Simulation summary

crystal & symmetry & case & theory & remark & volume [Å³/atom] & lab value \\
\hline
Cs2Cd2PSb & P4mm & - & PBEsol & - & 31.9 & - \\
Tl2K2SeS & Pmc21 & 1/1 superlattice & r2SCAN & - & 31.9 & - \\
ScAgCuGa & F-43m & - & HSE12 & - & 16.3 & - \\
tetragonal scheelite bismuth vanadate & - & - & PBEsol & - & 12.6 & BiVO4 (Pbcn): volume = 13.51 Å³/atom (diffraction) \\
HfFeIr2Co2AlGa & P-4m2 & 1/1 superlattice & PBEsol & - & 13.5 & - \\
B8 aluminum arsenide & - & - & PBEsol & - & 18.0 & AlAs (F-43m): volume = 22.67 Å³/atom (diffraction) \\
CaLaTeSe & P4/mmm & 1 + 1 superlattice & r2SCAN & - & 30.8 & - \\
InGaNAs & P3m1 & - & PET-MAD-S 1.6 (machine-learned potential) & - & 19.0 & - \\
Ta2VRu & P4/mmm & - & PET-OMat-S (machine-learned potential) & - & 15.8 & - \\
Ti2Cu3Ag3 & P21/m & 2/2 superlattice & r2SCAN & - & 14.9 & - \\
wurtzite-derived Mg2SbN3 & - & - & HSE06 & - & 13.4 & - \\
Mg2Pd3Au3 & P21/m & 2/2 superlattice & PBEsol & - & 16.0 & - \\
Ni2In3 & P-3m1 & - & PET-OMat-S (machine-learned potential) & - & 18.2 & volume = 17.65 Å³/atom (diffraction) \\
TlInSb4 & P6/mmm & 1/1 superlattice & PBEsol & - & 27.4 & - \\
Mo6RhGa & Pm-3 & - & TM & - & 15.1 & - \\
Y2Co3RuSi2Ge2 & Pm & 2 + 2 superlattice & r2SCAN & doubtful & 15.6 & - \\
B2 NiMn & Pm-3m & - & PET-OMat-S (machine-learned potential) & - & 12.4 & volume = 13.23 Å³/atom (diffraction) \\
Ta2Pd5Ir5 & P2/m & 1/1 superlattice & HSE06 & - & 14.7 & - \\
HfZr2Pt3 & Immm & - & PET-MAD-S 1.6 (machine-learned potential) & - & 19.0 & - \\
CdHgZn4Se2Te4 & C222 & 2/2 superlattice & HISS & - & 25.6 & - \\
YPtSi2 & Cmcm & - & PBEsol & - & 17.8 & - \\
MnSeS & P-3m1 & 2/2 superlattice & r2SCAN+rVV10 & - & 19.5 & - \\
Zr2Ti2Ag & Cmmm & 1 + 1 superlattice & PBEsol & - & 18.8 & - \\
Ti2Pt2CuPdAu2 & P-4m2 & 2/2 superlattice & EAM (force field) & - & 15.7 & - \\
AuZn2 & Fm-3m & - & optPBE-vdW & - & 19.3 & - \\
Hf4C2TeSe & R3m & 2/2 superlattice & MACE-MPA-0 (machine-learned potential) & - & 16.6 & - \\
Zr2CuP2 & P63/mmc & - & PET-MAD-S 1.6 (machine-learned potential) & - & 16.6 & - \\
TaWRh4Ni2 & Amm2 & 1/1 superlattice & PBEsol & - & 13.3 & - \\
BaSrS6 & C2 & 1/1 superlattice & PET-MAD-S 1.6 (machine-learned potential) & - & 27.0 & - \\
OsRuN4 & P2/m & 1 + 1 superlattice & HSE06 & - & 8.8 & - \\
γ′-TiCo3 & - & - & LDA & doubtful & 10.6 & volume = 11.80 Å³/atom (diffraction) \\
Rb2Cu2SSe & Amm2 & - & PET-MAD-S 1.6 (machine-learned potential) & - & 31.6 & - \\